First-principles data

w-boron nitride [No. 186], +1.6% biaxial strain in the (11-20) plane, other dimensions held
functional: GW (G0W0@PBE)
calculated lowest direct band-gap energy E_dir: 10.06 eV
observed: BN (hexagonal (layered), P63/mmc): smallest direct gap 6.42 eV (film, 300 K, photocurrent excitation spectroscopy)

CuCs₂F₆ [No. 225]
functional: PET-OMat-S (machine-learned potential)
cell volume per atom: 20.9 Å3/atom
observed: volume 19.41 Å³/atom (diffraction)

Pd2GeSi [Cm], on the lattice of Ni2GeSi
functional: LDA
DOS near E_F (about ±0.4 eV): 0.203 states/eV per atom

ordered Ge₀.₅Si₀.₅O₂ [No. 20]
functional: PBEsol
average electron effective mass: 0.54 mₑ

calcium copper oxychloride [No. 139]
functional: MS2
DOS near E_F (about ±0.2 eV): 0.114 states/eV per atom

ordered W₀.₅Mo₀.₅Si₂ [No. 3], +1% biaxial strain in the (001) plane
functional: PBEsol
ΔE vs. the undeformed cell: 4.141 meV per atom
average in-plane stress (tensile positive): 5.031 GPa

CuKO [No. 139]
functional: LAK
remark: doubtful: it includes the strain energy of another functional's geometry
formation enthalpy: -1.22 eV/atom

Zn₂EuGe₂ [No. 129]
functional: CHGNet 0.3.0 (machine-learned potential)
cell volume per atom: 20.1 Å3/atom

PtHfSe₁₀, 2D slab, on the lattice of HfZrSe10
functional: HSE06
calculated E_gap: 0.00 eV

gallium selenide, 2D slab, +2.4% biaxial strain in its plane
functional: MACE-MPA-0+D3(BJ) (machine-learned potential)
remark: without LO-TO splitting
ω_max(Γ): 279 cm-1

HfTi₂CN₂ [No. 156]
functional: PBEsol
remark: without LO-TO splitting
ω_max(Γ): 648 cm-1

Ni₃Pt₃Fe₂ [No. 99], +2% uniaxial strain along [001], other dimensions held
functional: PBEsol
remark: doubtful
stress along the uniaxial loading direction (positive for tension): 5.705 GPa

Zr₂LaNaO₆ [No. 123], at 4 GPa
functional: HSE06@PBE
calculated lowest direct band-gap energy E_dir: 5.265 eV

ordered Ga₀.₅Al₁.₅O₃ [No. 8], +2% uniaxial strain along [100], other dimensions held
functional: PET-MAD-S 1.6+D3(BJ) (machine-learned potential)
ΔE vs. the undeformed cell: 3.286 meV per atom
stress along the uniaxial loading direction (positive for tension): 5.378 GPa

Cu₂NiCo [No. 156], -2% biaxial strain in the (0001) plane
functional: PET-OMat-S (machine-learned potential)
ΔE vs. the undeformed cell: 10.65 meV per atom
average in-plane stress (tensile positive): -7.966 GPa

TaNbC2 [R-3m], +3% biaxial strain in the (0001) plane, other dimensions held
functional: r²SCAN+D3(BJ)
DOS near E_F (about ±0.2 eV): 0.347 states/eV per atom
⟨v_F⟩: 7.304 10⁵ m/s
ΔE vs. the undeformed cell: 46.25 meV per atom
average in-plane stress (tensile positive): 20.76 GPa

HgZnSTe [R3m]
functional: revPBE+D3(BJ)
cell volume per atom: 26.6 Å3/atom

SnSiO4 [Cmmm], -2% biaxial strain in the (001) plane
functional: PBEsol
cell volume per atom: 9.7 Å3/atom

Zr₃S₄ [No. 65], +3% biaxial strain in the (100) plane
functional: PBE
maximum first-shell bond length around zirconium: 2.681 Å
strain component in the direction normal to (100): -2.688 %

Re₂YSiC [No. 63], +1.5% shear strain between [001] and [010]
functional: PBEsol
DOS near E_F (about ±0.2 eV): 0.425 states/eV per atom
ΔE vs. the undeformed cell: 0.774 meV per atom
shear stress σ_s: 1.142 GPa

ordered Ga₀.₄Al₀.₆Sb₀.₄As₀.₆ [No. 8]
functional: PBE
orientationally averaged effective hole mass (harmonic average): 0.162 mₑ

cubic barium zirconate, +2% biaxial strain in the (110) plane
functional: PBEsol
cell volume per atom: 15.1 Å3/atom
observed: unstrained BaZrO3 (Pm-3m): volume 14.73 Å³/atom (diffraction)

Pb₃Ba [No. 221]
functional: AM05
cell volume per atom: 32.7 Å3/atom

NbCu₂N₂Br [No. 187], +4.5% biaxial strain in the (10-10) plane
functional: PBE
DOS near E_F (about ±0.2 eV): 0.745 states/eV per atom

PdPtV₆ [No. 123]
functional: r²SCAN
DOS near E_F (about ±0.2 eV): 1.175 states/eV per atom

Ti₂LaKO₆ [No. 121]
functional: PBE
cell volume per atom: 12.1 Å3/atom

tin monoxide, 2D slab
functional: r²SCAN
ionization potential: 5.32 eV

zinc-blende boron phosphide [No. 216]
functional: PBE
remark: without LO-TO splitting
ω_max(Γ): 799 cm-1
observed: highest zone-centre phonon 794 cm⁻¹ (zinc blende, 300 K, Raman scattering)

GdYPt2Sb2 [R3m]
functional: PET-OMat-S (machine-learned potential)
B_0: 97 GPa

Sn₂LaKO₆ [No. 38], +2% biaxial strain in the (010) plane
functional: r²SCAN
average electron effective mass: 0.20 mₑ

scandium monotelluride [No. 194], +3% uniaxial strain along [0001], other dimensions held
functional: PBEsol
ΔE vs. the undeformed cell: 6.494 meV per atom
stress along the uniaxial loading direction (positive for tension): 2.877 GPa

BaHfO2S [P4/mmm], on the lattice of PbHfO2S
functional: PBE
remark: doubtful
orientationally averaged effective hole mass (harmonic average): 1.524 mₑ